GGA-PBEsol gives Ba2ZnH6 in #164 (-1.2% equibiaxial strain in (0001)) a static dielectric constant ε0 of 15.2.
r²SCAN predicts that Ba2Au4ZnGaIn2 in #21 has a DOS within ~0.4 eV of EF of 0.521 states/eV per atom, a highest Gamma-point phonon wavenumber of the calculated cell of 152.1 cm-1 and a BaAu2ZnIn–BaAu2GaIn mixing energy (I-4m2 endmembers as reference) of 2.037 meV per atom.
GGA-PBEsol gives AlB2-type chromium diboride (+1.5% equibiaxial strain in (11-20)) (remark: without LO-TO splitting) a highest-frequency Γ mode without LO–TO splitting of 945 cm-1.
GGA-PBEsol gives chalcopyrite magnesium silicon nitride (+1.5% axial strain in the [110] direction) a strain energy Es of 1.302 meV per atom and a σ (uniaxial, tension positive) of 2.644 GPa.
r²SCAN gives CsHO in #36 (using the FrHO cell parameters) (remark: doubtful: two programs disagree under PBEsol) a static dielectric constant ε0 of 14.9.
WC predicts that WSi2C3 in #44 (+1.5% [001] uniaxial strain, lateral dimensions fixed) has a DOS within ~0.2 eV of EF of 0.444 states/eV per atom.
HISS gives MgIn2Se4 in I-42m a computed band-gap energy of 2.44 eV.
r²SCAN gives W2Ta2C3 in #12 a ρ_calc of 15.48 g/cc, an avg. NN distance rNN of 2.136 Å, a cell length a of 10.31 Å, a b of 3.074 Å, a cell parameter along the c axis of 5.264 Å and a ∠(a, c) of the conventional cell of 100.1 degrees.
PET-OMAD-S (machine-learned potential) predicts that Sr2MgLi in #99 has a bulk modulus K of 15 GPa.
In the lab, Ti3Al (P63/mmc) shows a density of 4.2 g/cm³ and a = 5.775, c = 4.655 Å. r²SCAN gives Ti3Al (trititanium aluminide) in #194 a ρ_calc of 4.276 g/cc, an avg. NN distance rNN of 2.817 Å, a cell length a of 5.748 Å, a cell parameter along the c axis of 4.631 Å and a mean distance between the titanium site and the 14 closest atoms of 3.029 Å.
vdW-DF3-opt1 gives Ti3InN in Pm-3m (-1% biaxial strain in the (001) plane) a lowest zone-center optical phonon frequency (negative if imaginary) of 164.8 cm-1.
GGA-PBEsol gives VTe4 in P4/mcc (on the lattice of TaTe4) a DOS within ~0.2 eV of EF of 0.418 states/eV per atom.
GGA-PBEsol predicts that Ti6TaSiC4 in #187 has a DOS within ~0.4 eV of EF of 0.449 states/eV per atom.
r²SCAN gives Fr2LuAgI3Br3 in #42 a CBM effective mass of 0.27 m₀.
GGA-PBEsol predicts that LaIrCo2 in #166 (using the LaFeCo2 cell parameters) has a DOS within ~0.2 eV of EF of 1.055 states/eV per atom, an avg. Fermi velocity vF of 2.249 10⁵ m/s, an electron spin polarization in an energy window around EF of -57.06 % and a maximum spin magnetic moment on a single atom of 0.774 μB.
r²SCAN gives CaPbHf2O6 in #44 (under biaxial strain of +3% in the (100) plane, other dimensions fixed) (remark: doubtful: two programs disagree under PBEsol) a strain energy Es of 29.00 meV per atom.
rev-vdW-DF2 gives B5N2PAs2 in #160 a computed band-gap energy of 0.00 eV.
HSE predicts that RbVOBr4 in #5 (remark: doubtful) has a direction-averaged hole mass mh (harmonic mean) of 2.898 m₀.
PET-OMAD-S (machine-learned potential) gives body-centered cubic molybdenum (-0.8% equibiaxial strain in (111)) a strain energy Es of 1.937 meV per atom and a mean biaxial stress (tension positive) of -2.532 GPa.
r²SCAN gives Fe3Ga in #71 (+2% axial strain in the [010] direction) (remark: without LO-TO splitting) a highest-frequency Γ mode without LO–TO splitting of 292 cm-1.
GGA-PBEsol predicts that CsPbInCl6 in #149 (-1.6% axial strain in the [11-20] direction) has an atomic volume of 36.1 A^3/atom.
r²SCAN predicts that Al4GeHfO10 in #38 (at a pressure of 5 GPa) has a lowest zone-center optical phonon frequency (negative if imaginary) of 127.3 cm-1.
r²SCAN predicts that RbZnGaBr6 in #149 (using the RbZnInBr6 cell parameters) has a lowest zone-center optical phonon frequency (negative if imaginary) of 42.02 cm-1, an average ε∞ of 3.115, a direction-averaged n(0) of 1.765 and a birefringence (ne − no) of -0.197.
r²SCAN gives ScSO in Cm an average ε∞ of 6.359 and a direction-averaged n(0) of 2.522.
r²SCAN predicts that LiClF2 in #166 has an atomic volume of 13.5 A^3/atom.
WC predicts that CsGeSb in #156 has a lowest zone-center optical phonon frequency (negative if imaginary) of 63.28 cm-1.
r²SCAN gives GaAl2AsBi2 in #156 an atomic volume of 28.9 A^3/atom.
HSE gives TaNbP2 in #25 (+1.5% equibiaxial strain in (010)) an atomic volume of 15.9 A^3/atom.
BEEF-vdW gives Cd3SSe2 in Immm a computed band-gap energy of 0.00 eV.
PET-OMat-S (machine-learned potential) predicts that Ag2SiS3 in #36 has a lowest zone-center optical phonon frequency (negative if imaginary) of 31.68 cm-1.
HSE predicts that TiNbAl6 in #12 has a computed band-gap energy of 0.00 eV.
HSE12s predicts that Mg2PbGeN4 in #31 has a computed direct gap Eg,dir of 1.974 eV.